Simulation summary

AlAs, (10-10) film, about 14 Å thick by GGA-PBEsol => calculated bandgap energy 1.40 eV
WMoC2 (P-6m2), (11-20) surface, 4.3 Å film by BLYP => calculated bandgap energy 0.00 eV [expt.: bulk WMoC2 (hexagonal, P-6m2): band gap = 0 eV (a metal, no gap)]
orthorhombic Y2TaNbO8 (C222, No. 21) by HSE06@PBE => calculated bandgap energy 4.11 eV
scheelite SrWO4 (I41/a) by WC => calculated bandgap energy 4.40 eV
BN (F-43m), (110) surface, 5.1 Å film by non-SCC DFTB+LJ (tight binding) => calculated bandgap energy 3.96 eV [expt.: bulk BN (cubic, F-43m): band gap = 6.0 eV (uncertainty 0.5 eV, X-ray emission spectra)]
(100)-oriented trirutile MgSb2O6 surface, d_slab = 9.4 Å by r2SCAN meta-GGA => calculated bandgap energy 2.41 eV [expt.: bulk MgSb2O6 (P42/mnm): optical gap = 4.05 eV (the middle of three measurements from 3.86 to 4.3 eV, at an unstated temperature)]
(11-20)-oriented rhombohedral ordered InP0.6Sb0.4 surface (R3m, No. 160), d_slab = 4.3 Å by PBE+D3(BJ) => calculated bandgap energy 1.48 eV
bromellite (BeO), (10-10) facet, d_slab = 7.0 Å by HSE06@PBE => calculated bandgap energy 7.26 eV [expt.: bulk BeO (P63mc): band gap = 10.4 eV]
wurtzite ZnS (P63mc) by PBE0@PBE => calculated bandgap energy 4.00 eV [expt.: band gap = 3.91 eV (2H, 2 K, gap at Gamma)]
(010)-oriented orthorhombic ordered Ge0.25Si0.75O2 surface (Immm, No. 71), d_slab = 9.0 Å by LAK => calculated bandgap energy 3.95 eV
NaLi7B4O10 (P1) by DFT-LDA => calculated bandgap energy 4.28 eV
hexagonal InVC2 (P6_3mc, No. 186) by optB88-vdW => calculated bandgap energy 0.58 eV
orthorhombic Ag5PS4 (Cmc2_1, No. 36) by HSE06+D3(BJ)-ATM => calculated bandgap energy 1.74 eV
LiPt, (11-20) film, about 8 Å thick, with In for the outermost Li by GGA-PBE => calculated bandgap energy 0.00 eV
rhombohedral InGaTeS (R3m, No. 160) by PBE+D3(BJ) => calculated bandgap energy 0.32 eV
orthorhombic SnGe2SiO8 (Pmmm, No. 47) by HSE06@PBE => calculated bandgap energy 3.03 eV